Calculated properties

formula, symmetry, case, theory, result, experimental value
Eu2CN2F2, No. 139, -, r²SCAN, calculated bandgap energy 0.00 eV, -
ZrY2O2S2, No. 194, -, r²SCAN, mass density 5.10 g cm⁻³, -
Bi2Au3K3, No. 164, -, r2SCAN+rVV10, modulus of rigidity (G) 5 GPa; elastic modulus 13 GPa, -
ThCr2Si2-type Ni2LaAs2, -, -, r²SCAN, mass density 7.78 g cm⁻³; atomization energy per atom 4.69 eV per atom; electronic density of states at the Fermi level N(EF) 0.499 per eV per atom, -
CoW2B2, No. 71, no spin, r²SCAN, atomic volume 10.2 Å^3/atom, CoW2B2 (Immm): volume = 10.26 Å³/atom (diffraction)
clinopyroxene magnesium metagermanate, No. 15, -, HSE, calculated min. direct gap 4.73 eV, "MgGeO3 (Pbca): optical gap = 5.68 eV (polycrystal, 295 K, diffuse reflectance)"
Y2Co7, R-3m, -, GGA-PBE, magnetization M 0.98 μB per atom, Y2Co7 (phase not stated): saturation moment per atom = 0.822 μB
GaCd2HgNa4, No. 115, no spin, r²SCAN, atomic volume 22.7 Å^3/atom, -